First-principles data

Formula; Symmetry; Method; Result; measured
VRe3; Pm-3n; r2SCAN meta-GGA; "modulus of rigidity (G) 127 GPa; Young's modulus of elasticity 338 GPa"; -
LiMnO2; Cm; r2SCAN+U+rVV10; "max. atomic moment 3.29 μB; saturation magnetisation μ_0M_s 0.00 T; energy change from FM to the most stable non-FM ordering -59 meV per magnetic atom"; LiMnO2 (Pmmn): ordered moment 3.69 μB (for Mn, at 11 K, by neutron diffraction, on a powder)
cubic YMgAu2; Fm-3m; r2SCAN meta-GGA; volume 20.5 Å³/atom; -
chalcopyrite AgGaS2; I-42d; r2SCAN+rVV10; magnetic moment 0.00 μB per atom; -
CeRhAs; P63mc; r2SCAN meta-GGA; calculated smallest direct gap 0.07 eV; -
tetragonal BaSrOTe; P4/nmm; HSE06 hybrid DFT; calculated VBM–CBM gap 2.45 eV; -
tetragonal La2IrAu3Ga4; P4mm; r2SCAN meta-GGA; volume 20.4 Å³/atom; -
orthorhombic VO(OH)2; Imm2; r2SCAN+rVV10; "crystal density 3.37 g/cm³; energy relative to competing phases 3 meV/atom; cohesive energy 4.90 eV per atom"; VO(OH)2 (duttonite, C2/c): density 3.24 g/cm³ (calculated from X-ray cell)
Sc2ClF5; Imm2; HSE06 hybrid DFT; calculated VBM–CBM gap 6.24 eV; -
cubic NaCdSb; F-43m; r2SCAN+rVV10; calculated VBM–CBM gap 0.08 eV; -
Li3Mn2Fe3O8; P1; r2SCAN, by a search for non-collinear orders; net magnetic moment (non-collinear calculation) 1.43 μB per formula unit; -
orthorhombic KAuTe; Pmma; r2SCAN meta-GGA; volume 36.5 Å³/atom; KAuTe (P63/mmc): volume 30.36 Å³/atom (diffraction)